First-principles data

At the HSE level, monoclinic Ge₅SSeTe₃ in Cm, no. 8 (under biaxial strain of -2% in the (001) plane) shows a calculated band gap of 0.7 eV.
According to r²SCAN, orthorhombic Zn₃CdSe₃Te in Pmm2, no. 25 has a hole mass (harmonic mean over directions) of 0.270 m_e.
At the HSE level, monoclinic Zn₄SeS₂Te in Cm, no. 8 (ε_[100] = +1.2%, uniaxial) shows a calculated band gap of 1.6 eV.
At the optB88-vdW level, trigonal SnSiSSe₃ in P3m1, no. 156 shows a hole mass (harmonic mean over directions) of 0.597 m_e.
According to optB86b-vdW, hexagonal CuScMg in P6̄2m, no. 189 has a density of states within about 0.2 eV of the Fermi level of 0.957 states/eV per atom.
According to GGA-PBEsol, trigonal HgLaO₆I in P312, no. 149 has a bulk modulus of 116 GPa.
According to r²SCAN, monoclinic Sr₂LiNa₃Se₄ in Cm, no. 8 has a static dielectric constant of 9.
According to HSE, rhombohedral W₄Ta in R3̄m, no. 166 (under biaxial strain of -1% in the (112̄0) plane) has a density of states within about 0.2 eV of the Fermi level of 0.305 states/eV per atom, an energy relative to the unstrained cell of 4.722 meV/atom and a mean in-plane stress, positive in tension of -4.931 GPa.
According to DFT-LDA, orthorhombic BiMg₄SbAs₂O₁₂ in Amm2, no. 38 (remark: doubtful: it includes the strain energy of another functional's geometry) has an energy of mixing from Mg2BiAsO6 and Mg2SbAsO6 in the Cmcm structure of -2.512 meV/atom.
According to GGA-PBEsol, orthorhombic Sc₃P₂Se in Immm, no. 71 has an elastic Debye temperature of 506.8 K.
At the HISS level, monoclinic CO₂ (carbon dioxide) in C2, no. 5 shows a volume of 9 Å³ per atom. Measurements on CO2 (Pa-3) find a volume of 14.82 Å³/atom (150 K, diffraction).
According to r2SCAN+D3(BJ)-ATM, monoclinic PtPdSr₂Sb₂ in Pc, no. 7 (lattice parameters set to Sr₂PdPtAs₂ values) has a density of states within about 0.4 eV of the Fermi level of 0.365 states/eV per atom.
According to MACE-MPA-0 (machine-learned potential), tetragonal CsPbBr₃ (caesium lead bromide) in I4/mcm, no. 140 (under biaxial strain of +1.6% in the (110) plane) has a volume of 43 Å³ per atom. When unstrained CsPbBr3 (Pnma) is measured, the volume is 39.83 Å³/atom (diffraction).
At the r²SCAN level, MgTaCu2 in P4/mmm shows a formation energy of 0.1 eV per atom.
At the r²SCAN level, monoclinic LuAcK₂Se₄ in P2/m, no. 10 shows a hole mass (harmonic mean over directions) of 0.555 m_e.
At the r²SCAN level, In3Ga2AlN6 in P3m1 shows a lattice constant a of 3.344 Å, a lattice constant c of 16.45 Å, a density of 6.201 g/cm³ and a mean distance to the nearest neighbour of 2.004 Å.
At the HSE level, monoclinic CaSe₃ in Pc, no. 7 shows a volume of 26 Å³ per atom.
According to PET-OMat-S (machine-learned potential), orthorhombic GaIn₄P₄As in Imm2, no. 44 has an elastic Debye temperature of 294.6 K.
According to HSE, hexagonal Ca₃As₂P in P6̄2m, no. 189 has a bulk modulus of 52 GPa.
At the r²SCAN level, cubic ZnPbNa₂F₆ in Fm3̄m, no. 225 shows a density of 4.316 g/cm³, a mean distance to the nearest neighbour of 2.257 Å, a lattice constant a of 8.732 Å and a mean distance from the Na site to its 12 nearest neighbours of 3.092 Å.
According to PBEsol+SOC, BaSr2NiO4 in C2/c has a net magnetic moment of 0.2 μB per atom.
According to r²SCAN, Rb2AsCl5 in I4mm (on the lattice of Rb2AsBr5) has a calculated smallest direct gap of 3.746 eV.
According to PET-OMat-S (machine-learned potential), trigonal PbSi₂CGe₂ in P3m1, no. 156 has a formation energy of 0.4 eV per atom.
At the r²SCAN level, fcc Ca in Fm-3m (+3% uniaxial strain along [111]) shows a lattice constant a of 5.610 Å, a density of 1.509 g/cm³, a mean distance to the nearest neighbour of 3.922 Å, a shortest distance from Ca to its first shell of neighbours of 3.922 Å, a longest distance from Ca to its first shell of neighbours of 4.011 Å and a mean transverse strain of -0.366 %. In the lab, unstrained Ca (cubic, Fm-3m) shows a density of 1.54 g/cm³. In the lab, unstrained Ca (α, fcc, Fm-3m) shows a = 5.56 Å (298 K).
At the DFT-LDA level, tetragonal AlV₃ in P4/mmm, no. 123 shows a volume of 13 Å³ per atom.
According to HSE, orthorhombic SnSi₅C₆ in C222, no. 21 has a calculated band gap of 2.3 eV.
At the MS1 level, tetragonal Pd₄Zr₃P₄ in I4̄2m, no. 121 shows a volume of 17 Å³ per atom.
At the GGA-PBEsol level, tetragonal Be₂SrN₂ in I4/mcm, no. 140 shows a volume of 12 Å³ per atom. Experiment gives it a volume of 11.93 Å³/atom (diffraction).
According to GGA-PBEsol, monoclinic PbAgBr₃ in Pm, no. 6 (under biaxial strain of -1.2% in the (001) plane) has a mean electronic relative permittivity of 4.715 and a long-wavelength refractive index (mean over directions) of 2.171.
According to DFT-LDA, tetragonal ordered W₀.₅Mo₀.₅Ru in P4/mmm, no. 123 has a density of states within about 0.2 eV of the Fermi level of 0.995 states/eV per atom and a mean Fermi velocity of 5.376 10⁵ m/s.
According to r²SCAN, rhombohedral Al₂CaB₂O₇ in R32, no. 155 (remark: doubtful) has a hole mass (harmonic mean over directions) of 4.307 m_e.
At the HSE level, monoclinic SrCO₃ (strontium carbonate) in C2/m, no. 12 shows a density of 3.597 g/cm³, a mean distance to the nearest neighbour of 1.523 Å, a lattice constant a of 6.977 Å, a lattice constant b of 5.131 Å, a lattice constant c of 8.293 Å and a β of the conventional cell of 113.3 °. In the lab, SrCO3 (Pnma) shows a density of 3.7 g/cm³ (288 to 298 K).